{"formula": "antiferroelectric orthorhombic lead hafnate", "xc": "r2SCAN, at 300 K with vibrations", "V/N [Å3/atom]": 14.2, "expt.": "volume = 14.12 Å³/atom (diffraction)"}
{"formula": "RbTi2(PO4)3", "sg": "R-3c", "xc": "r2SCANh", "V/N [Å3/atom]": 13.1, "expt.": "volume = 12.97 Å³/atom (295 K, diffraction)"}
{"formula": "sulvanite-type copper niobium selenide", "xc": "HSE06+D3", "V/N [Å3/atom]": 21.5}
{"formula": "rocksalt europium(II) sulfide", "xc": "vdW-DF2", "V/N [Å3/atom]": 27.2, "expt.": "volume = 26.58 Å³/atom (diffraction)"}